Computed values

α-Ta2C (P-3m1) (-3% biaxial strain in the (10-10) plane) was studied in MACE-MPA-0 (machine-learned potential), where its atomic volume equals 13 Å3/atom. Experimentally, unstrained Ta2C (P-3m1) has a volume of 13.77 Å³/atom (293 K, diffraction).
Within r2SCAN, Ta2Nb2MoP5 (P-6m2) (P-6m2 order with 13% unlike pairs) is found to have an atomic volume of 16 Å3/atom.
ordered Ba2.5Sr0.5Ti2O7 (Amm2, orthorhombic) (uniaxial strain ε = +1% along [001]) was studied in rigid-ion Morse (force field), where its atomic volume equals 14 Å3/atom.
FePd6Ni2 (Fmmm, orthorhombic) (+2.4% equibiaxial strain in (001)) was studied in PBEsol, where its atomic volume equals 14 Å3/atom.
C5H3Cl2N (Fmm2, orthorhombic) was studied in PET-MAD-S 1.6+D3(BJ) (machine-learned potential), where its atomic volume equals 14 Å3/atom.
ScIn2AlN4 (P4/mmm) was studied in r2SCAN, where its atomic volume equals 11 Å3/atom.
C4H2N4S4 (C2/c, monoclinic) was studied in HSE06+D3, where its atomic volume equals 15 Å3/atom. In experiments on it, the volume is 15.05 Å³/atom (291 K, diffraction).
Within r2SCAN, Ca2RhZnO6 (C2/m, monoclinic) (at 5 GPa) is found to have an atomic volume of 11 Å3/atom.
ZnNi5 (Cmmm, orthorhombic) (uniaxial strain ε = +1.5% along [100]) was studied in PET-OMat-S (machine-learned potential), where its atomic volume equals 11 Å3/atom.
Within PBEsol, Mg3SSeTe (Imm2, orthorhombic) is found to have an atomic volume of 27 Å3/atom.
Hf4ZrRh (P4/mmm, tetragonal) (uniaxial strain ε = -0.5% along [001]) was studied in PET-OMAD-S (machine-learned potential), where its atomic volume equals 20 Å3/atom.
Within SCAN+rVV10, ordered Hf0.25Zr0.25Ti0.5SSe (C2/m, monoclinic) (at 3 GPa) is found to have an atomic volume of 21 Å3/atom.